Calculated properties

formula & space group & system & method & remark & result & experiment \\
\hline
rock-salt CdS & Fm-3m & +2% biaxial strain in the (001) plane, other dimensions held & mBJ & - & theoretical minimum direct energy gap 2.796 eV & unstrained CdS (hexagonal, P63mc): band gap 2.42 eV \\
Mg3CoMn6O16 & P3m1 & - & SevenNet-l3i5 (machine-learned potential) & not the ground state & bulk modulus B 134 GPa & - \\
RhCaTlI$_6$ & P312, #149 & - & DFT (PBEsol) & without LO-TO splitting & ω$_{max}$(Γ) 204 1/cm & - \\
Sc$_2$LaF$_3$At$_6$ & Cm, #8 & - & BEEF-vdW & - & average volume per atom 32 Å³ per atom & - \\
Sn2AsI & R-3m & - & r2SCAN meta-GGA & - & lowest zone-centre optic mode frequency (negative when imaginary) 26.80 1/cm & - \\
Rh$_6$Os$_3$Nb$_2$Ta & C2/m, #12 & - & DFT (PBEsol) & - & polycrystalline longitudinal sound velocity 6.009 km s⁻¹; S-wave velocity of the polycrystalline material 3.403 km s⁻¹; θ$_D$^el 463.4 K & - \\
NiPdCaP$_2$ & I$\bar{4}$m2, #119 & - & HSE06 hybrid DFT & without LO-TO splitting & ω$_{max}$(Γ) 433 1/cm & - \\
ordered Cs$_{1.5}$K$_{0.5}$Pb$_2$O$_3$ & R3, #146 & - & DFT-LDA & - & m$_e$* 0.41 m0 & - \\
AsNO & P32 & - & HSE06 hybrid DFT & - & theoretical minimum direct energy gap 4.129 eV & - \\
CuNiIr & I4mm, #107 & at 2.5 GPa & r2SCAN meta-GGA & - & volumetric change -1.044 % & - \\
zinc-blende ZnTe & - & at 2 GPa & PET-OMat-S (machine-learned potential) & - & directionally averaged lattice thermal conductivity κ$_L$ at 300 K 19.11 W m⁻¹ K⁻¹; κ$_l$,avg (300 K, no isotope scattering) 19.96 W m⁻¹ K⁻¹ & ZnTe (F-43m) at ambient pressure: thermal conductivity 18 W/(m K) (300 K) \\
rubidium hexafluorotungstate(V) (RbWF$_6$) & R$\bar{3}$, #148 & - & HSE06 hybrid DFT & doubtful: the cells may be in different spin or electronic states, so their differences needn't come from the stated change & formation energy per atom -2.7 eV atom⁻¹ & RbWF6 (phase not stated): formation enthalpy -2236 kJ/mol, or -2.897 eV/atom (single crystal) \\